First-principles data

Al4Pt2NiRh (Imm2), -2.4% uniaxial deformation along [010]
functional: HSEsol
calculated band gap: 0.00 eV

Y2Pd3ZnSi4 (P-4m2)
functional: MACE-MPA-0 (machine-learned potential)
V/N: 17.4 Å³ per atom

Mo5W2Ta (P4/mmm)
functional: DFT-LDA
calculated band gap: 0.00 eV

Ni8PtPdCo2 (C2/m)
functional: MACE-MPA-0 (machine-learned potential)
ΔHf: 0.00 eV per atom

BaAsTe2F (C2/m), at the lattice parameters of BaSbTe2F
functional: r2SCAN-L
calculated lowest direct bandgap: 0.339 eV

Ge2N2O (Cmc21)
functional: DFT (PBEsol)
a: 9.343 Å
lattice constant b: 5.782 Å
unit cell dimension c: 5.126 Å
mass density: 4.540 g/cm^3
mean nearest-neighbour distance: 1.790 Å
shortest center-to-vertex distance in the Ge coordination polyhedron: 1.766 Å
observed: a = 9.312, b = 5.755, c = 5.105 Å (time-of-flight neutron diffraction, on the paper's own axes)

CrZr3N4 (R-3m)
functional: SevenNet-0 (machine-learned potential)
shear modulus (VRH average): 77.29 GPa
polycrystalline Young's modulus (Hill): 208.1 GPa
elastic stiffness constant C11: 342.6 GPa
elastic stiffness constant C12: 204.5 GPa
elastic stiffness constant C13: 170.5 GPa
elastic stiffness constant C33: 274.6 GPa

Sn4PdNiFe2Ta4 (I-4)
functional: HSE06 hybrid DFT
calculated band gap: 0.80 eV

Ga2ZnAsPO7 (R3)
functional: SevenNet-0+D3(BJ) (machine-learned potential)
V/N: 13.5 Å³ per atom

GaBPAs (R3m)
functional: BEEF-vdW
calculated lowest direct bandgap: 0.174 eV

NbFe2Co8 (C2/m)
functional: DFT (PBEsol)
D(E) averaged from about 0.4 eV below to about 0.4 eV above EF: 1.173 states/eV per atom
spin polarization ratio near the Fermi energy: -28.77 %
max. atomic spin moment ms: 2.430 μB

Pb5Ti3 (Pmmm)
functional: PET-OMat-S (machine-learned potential)
V/N: 24.5 Å³ per atom